Calculated properties

Calculations on Ta₂Se₃ [#11] (+0.5% uniaxial strain along [100]) with OFR2 yield a density of electronic states g(E) within roughly 0.2 eV on either side of the Fermi level of 0.425 states/eV per atom.

Calculations on VHfCN [#160] (+0.75% uniaxial strain along [1-100]) with r2SCAN yield a computed E_gap of 0.00 eV.

With r²SCAN+D3(BJ), we obtain for TaW₂S₆ [#8] (-0.8% uniaxial strain along [010]) an average volume per atom of 18.2 A^3/atom.

Calculations on ZrTi₂Pt₃Si₃ [#156] (-2% biaxial strain in the (0001) plane) with r2SCAN yield a directional harmonic mean hole mass ⟨1/m_h*⟩⁻¹ of 0.635 mₑ, an E_strain of 14.69 meV atom⁻¹ and a half-trace of the in-plane stress tensor (compression negative) of -6.688 GPa.

With PBEsol, we obtain for TiNb₆In [#38] (at 6 GPa) an average volume per atom of 17.1 A^3/atom.

Experiment gives Cr2B (I4/mcm) a volume of 9.67 Å³/atom (diffraction). Calculations on CuAl2-type dichromium boride with revTPSS yield an average volume per atom of 9.1 A^3/atom.

Calculations on La₃Rh₂ZnGa₂ [#44] with HSE06 (remark: doubtful: it includes the strain energy of another functional's geometry) yield a formation enthalpy of -0.69 eV/atom.

With BEEF-vdW, we obtain for SrWF₆ [#149] an average volume per atom of 17.9 A^3/atom.

With PBEsol, we obtain for SbTeSe3 [P21/m] (at 6 GPa) a density of electronic states g(E) within roughly 0.2 eV on either side of the Fermi level of 0.236 states/eV per atom.

Calculations on V7Pd9 [I4/mmm] (on the lattice of Mn7Pd9) with r2SCAN yield a density of electronic states g(E) within roughly 0.4 eV on either side of the Fermi level of 1.259 states/eV per atom.

Calculations on CeNiAlSn₃ [#63] with MACE-MPA-0 (machine-learned potential) yield a bulk modulus B_0 of 67 GPa.

With HSE06, we obtain for thallium pentasulfide (Tl₂S₅) [#12] a computed direct gap E_g,dir of 1.423 eV.

Calculations on AlTeS [#14] with PET-OMAD-S (machine-learned potential) yield a formation enthalpy of -0.64 eV/atom.

Calculations on C₆Al₂Cl₁₀N₂Te₄ [#2] with r²SCAN+rVV10 (remark: doubtful) yield an electron band mass of 1.37 mₑ.

With PBEsol, we obtain for Pt₅CuP [#123] (-2.4% uniaxial strain along [100]) a density of electronic states g(E) within roughly 0.2 eV on either side of the Fermi level of 0.754 states/eV per atom, an E_strain of 3.963 meV atom⁻¹ and a uniaxial stress (+ tensile, − compressive) of -3.490 GPa.

With r2SCAN, we obtain for AlGaTeSSe [#7] an electron band mass of 0.64 mₑ.

With LDA, we obtain for ZnSiPSb [Cc] a directional harmonic mean hole mass ⟨1/m_h*⟩⁻¹ of 0.172 mₑ.

Calculations on Sb₂STe₂ [#8] with r2SCAN yield an electron band mass of 0.17 mₑ.

Calculations on CrGeF4 [C2/c] (at 3 GPa) with BEEF-vdW yield a max. atomic spin moment m_s of 3.684 μ_B.

Calculations on AlB₄N₅ [#119] (-1% biaxial strain in the (100) plane) with PBEsol (remark: doubtful) yield a directional harmonic mean hole mass ⟨1/m_h*⟩⁻¹ of 0.943 mₑ.

Calculations on Ti₃NbC₂N₂ [#160] (-4.5% uniaxial strain along [11-20]) with HSE06 yield a density of electronic states g(E) within roughly 0.2 eV on either side of the Fermi level of 0.277 states/eV per atom, an E_strain of 33.43 meV atom⁻¹ and a uniaxial stress (+ tensile, − compressive) of -24.15 GPa.

Calculations on Ba₂SrS₃ [#164] with PBEsol yield a directional harmonic mean hole mass ⟨1/m_h*⟩⁻¹ of 0.538 mₑ, an arithmetic mean of the Voigt and Reuss shear moduli of 28.15 GPa, an E_VRH of 70.75 GPa, a single-crystal elastic constant C11 of 82.88 GPa and a single-crystal elastic constant C12 of 26.50 GPa.

As measured, unstrained Mg2PN3 (Cmc21) has a volume of 10.87 Å³/atom (diffraction). Calculations on wurtzite-derived Mg₂PN₃ (+2.4% biaxial strain in the (100) plane) with r2SCAN yield an average volume per atom of 11.1 A^3/atom.

Calculations on Pt₅Ni₄Au [#123] with LDA (remark: doubtful) yield a formation enthalpy of -0.03 eV/atom.

Calculations on Nb11Ru [Immm] (+3% uniaxial strain along [010], other dimensions held) with r2SCAN yield an average nearest-neighbor distance of 2.814 Å, a minimum distance from Nb to its nearest neighbors of 2.791 Å and a d_max from Nb to its first coordination shell of 3.482 Å.

Calculations on CdGa₄Sb₄S [#160] (+0.8% uniaxial strain along [11-20]) with PBEsol yield an average volume per atom of 28.0 A^3/atom.

Calculations on WNi7 [Fm-3m] with r2SCAN yield an average volume per atom of 11.1 A^3/atom.

Calculations on Mg₂Zn₂TeS₃ [#8] with HSE06 yield a computed direct gap E_g,dir of 2.513 eV.

With GW (G₀W₀@PBEsol), we obtain for Na₂TlNbO₄ [#121] a computed E_gap of 4.82 eV.

Calculations on H₄NI phase III with r²SCAN+D3(BJ) yield an arithmetic mean of the Voigt and Reuss shear moduli of 8.61 GPa, an E_VRH of 21.41 GPa, a single-crystal elastic constant C11 of 25.67 GPa, a single-crystal elastic constant C12 of 14.10 GPa and a single-crystal elastic constant C13 of 5.22 GPa.

With HSE06, we obtain for PrCoSi [#129] a computed E_gap of 0.00 eV.

With HSE06, we obtain for D022 vanadium trialuminide (+2% biaxial strain in the (110) plane) an average volume per atom of 14.9 A^3/atom.